DFT-HSE06 predicts that Ba3Ti2O7 (Fmm2) (-2.25% [010] uniaxial strain, lateral dimensions fixed) has a calculated band gap of 3.8 eV.
PET-OMAD-S (machine-learned potential) predicts that TiSn (P63/mmc) (at the lattice parameters of TiGe) has a lowest optical phonon at the zone centre (negative if imaginary) of 165.0 cm⁻¹.
PET-OMAD-S (machine-learned potential) predicts that ordered In0.6Ga0.4Bi (R3m) has an elastic constant C44 of 13.18 GPa, a Poisson's ratio (Hill average) of 0.323, a longitudinal speed of sound in a polycrystal of 2.786 km/s, a transverse speed of sound in a polycrystal of 1.425 km/s and an elastic Debye temperature of 144.7 K.
DFT-PBEsol predicts that KNa2PO3S (Cm) (under biaxial strain of -0.5% in the (001) plane) has a static dielectric constant of 7.
DFT (LDA) gives Pb2ZnSe3 (Cc) (remark: doubtful: the result may owe much to the strain of another method's geometry) a calculated band gap of 0.7 eV.
optB88-vdW predicts that AgPtCu (P4/nmm) (on the lattice of CoPtCu) has a density of states within about 0.2 eV of the Fermi level of 0.339 states/eV per atom.
DFT (LDA) predicts that Ga2SnSiSe2 (R3m) has a calculated band gap of 0.0 eV.
rVV10 predicts that orthorhombic Sb2S3 (under biaxial strain of +1.5% in the (001) plane) has a volume of 26 Å³/atom. Experimentally, unstrained Sb2S3 (Pnma) has a volume of 24.36 Å³/atom (diffraction).
DFT-r2SCAN predicts that Hf3Se (Cmcm) has a density of states within about 0.2 eV of the Fermi level of 0.565 states/eV per atom.
DFT-HSE06 gives Sc3N2 (P-3m1) a calculated band gap of 0.0 eV.
HSE12 predicts that Ag3PdNi (P2/m) (at 8 GPa) (remark: doubtful: the cell isn't fully relaxed) has a volume of 15 Å³/atom.
DFT-PBEsol predicts that SrMgAg2Si2 (P-3m1) has a density of states within about 0.2 eV of the Fermi level of 0.393 states/eV per atom, a shear modulus (Hill average) of 37.08 GPa, a Young's modulus (Hill average) of 94.26 GPa, an elastic constant C11 of 152.1 GPa, an elastic constant C12 of 54.42 GPa and an elastic constant C13 of 35.60 GPa.
HSE06+D3(BJ) predicts that SbBr3 (P-1) (at p = 3 GPa) (remark: without LO-TO splitting) has a highest zone-center phonon of 212 cm-1.
DFT-PBEsol predicts that MgMoN2 (P63/mmc) (+6.75% shear strain between [0001] and [11-20]) has a static dielectric constant of 16.
DFT-PBEsol predicts that RbLi2F3 (Immm) (on the lattice of KLi2F3) has a mean distance to the nearest neighbour of 2.021 Å and a mean distance from the Rb site to its 8 nearest neighbours of 2.747 Å.
DFT-r2SCAN gives AgAlSTe (I212121) an electron effective mass of 0.22 m_e.
DFT-r2SCAN gives GaBNSb (P3m1) a formation energy of 0.1 eV/atom.
DFT-PBEsol predicts that ordered Ge0.4Sn0.6 (R3m) has a volume of 30 Å³/atom.
PET-OMat-S (machine-learned potential) gives TaNi5 (P-62m) an elastic constant C44 of 67.06 GPa, a Poisson's ratio (Hill average) of 0.353, a longitudinal speed of sound in a polycrystal of 5.237 km/s, a transverse speed of sound in a polycrystal of 2.498 km/s and an elastic Debye temperature of 367.4 K.
DFT-r2SCAN gives KGaGe (P63/mmc) (at the lattice parameters of KGaSi) (remark: without LO-TO splitting) a highest zone-center phonon of 297 cm-1.
DFT (LDA) predicts that RhPt2Si (C2/m) (remark: doubtful: it includes the strain energy of another functional's geometry) has a formation energy of -0.6 eV/atom.
DFT-PBEsol predicts that MgZnGeSeS3 (P1) has a longitudinal speed of sound in a polycrystal of 4.358 km/s, a transverse speed of sound in a polycrystal of 2.462 km/s and an elastic Debye temperature of 291.0 K.
PET-OMat-S (machine-learned potential) predicts that LaCu2Ga2 (I4/mmm) has a bulk modulus of 81 GPa.
MACE-MPA-0 (machine-learned potential) gives B2 TiRh (remark: without LO-TO splitting) a highest zone-center phonon of 139 cm-1.